{"formula": "ordered Sr0.5Ba0.5ZrO3", "sg": "P4/mmm, No. 123", "xc": "LDA", "calculated lowest direct bandgap [eV]": 3.217}
{"formula": "Pb3Zr2TiO9", "sg": "Amm2, No. 38", "xc": "r²SCAN0", "remark": "doubtful: the step to a band edge, which was taken from another method's bands, may not hold here", "calculated lowest direct bandgap [eV]": 5.106}
{"formula": "CaCdSn6S8", "sg": "P-42m, No. 111", "xc": "r2SCAN", "calculated lowest direct bandgap [eV]": 0.410}
{"formula": "ScSi2NbO8", "sg": "I-4m2, No. 119", "xc": "HSE06", "calculated lowest direct bandgap [eV]": 4.638}
{"formula": "GaAlAs2", "sg": "Pmn21", "xc": "PBE+D3", "calculated lowest direct bandgap [eV]": 0.930}
{"formula": "Bi3AlO6", "sg": "R3", "xc": "PBE0@PBE", "calculated lowest direct bandgap [eV]": 4.288}
{"formula": "Ba3ZrSn2O9", "sg": "P4/mmm, No. 123", "xc": "PBE", "calculated lowest direct bandgap [eV]": 1.153}
{"formula": "ordered In0.5Ga0.5N", "sg": "R-3m, No. 166", "xc": "LAK", "calculated lowest direct bandgap [eV]": 1.361, "measured": "In0.5Ga0.5N (alloy, wurtzite, P63mc): band gap = 1.75 eV (film, 295 K, optical absorption)"}
{"formula": "ordered Ge1.5Si1.5N4", "sg": "Pm, No. 6", "case": "-2.25% uniaxial strain along [010]", "xc": "LDA", "calculated lowest direct bandgap [eV]": 3.485}
{"formula": "Na2PdC2", "sg": "P-3m1, No. 164", "case": "-2% biaxial strain in the (0001) plane", "xc": "HSE06@PBE", "calculated lowest direct bandgap [eV]": 1.750, "measured": "unstrained Na2PdC2 (P-3m1): smallest direct gap = 2.09 eV (powder, diffuse reflectance)"}
{"formula": "orthorhombic Ca2Si", "sg": "Pnma, No. 62", "xc": "GW (G0W0 from PBE)", "calculated lowest direct bandgap [eV]": 0.611, "measured": "band gap = 0.9 eV (298 K)"}
{"formula": "demicheleite-(I) (BiSI)", "sg": "Pnma", "xc": "HSE06@PBE", "calculated lowest direct bandgap [eV]": 2.526, "measured": "smallest direct gap = 1.63 eV (room-temperature photoluminescence peak)"}
{"formula": "wurtzite MgTe", "case": "+1.2% biaxial strain in the (0001) plane", "xc": "PBE0@PBE", "calculated lowest direct bandgap [eV]": 3.815, "measured": "unstrained MgTe (β, wurtzite, P63mc): band gap = 3.49 eV (direct)"}
{"formula": "SrTiO3", "sg": "P4mm, No. 99", "case": "at 3 GPa", "xc": "HSEsol", "calculated lowest direct bandgap [eV]": 3.606, "measured": "SrTiO3 (cubic perovskite) at ambient pressure: smallest direct gap = 3.75 eV (298 K, Gamma-Gamma)"}
{"formula": "cubic AlAs", "case": "-3% uniaxial strain along [111], other dimensions held", "xc": "r²SCAN+D4", "calculated lowest direct bandgap [eV]": 2.741, "measured": "unstrained AlAs (zincblende, F-43m): smallest direct gap = 3.02 eV (300 K, earlier measurement quoted from literature)"}
{"formula": "monoclinic ZrO2", "sg": "P21/c", "case": "-3% biaxial strain in the (001) plane", "xc": "r2SCAN", "calculated lowest direct bandgap [eV]": 4.514, "measured": "unstrained ZrO2 (monoclinic, P21/c): smallest direct gap = 5.3 eV (electron energy loss spectroscopy)"}